First-principles data

When CdAl2S4 (I-4) is measured, the highest zone-centre phonon is 446.9 cm⁻¹ (single crystal, Raman scattering at room temperature). We ran DFT-PBEsol on defect chalcopyrite cadmium thioaluminate (remark: without LO-TO splitting) and found that its highest Γ-point phonon frequency is 446 cm-1.